formula  space group  theory  result  observed
Sn (tin)  P6<sub>3</sub>/mmc, No. 194  DFT-LDA  volume per atom 34.3 Å^3/atom  Sn (I41/amd): volume = 27.05 Å³/atom (diffraction)
CuCo  C2/m, No. 12  DFT-LDA  net spin moment 0.81 μB per atom  -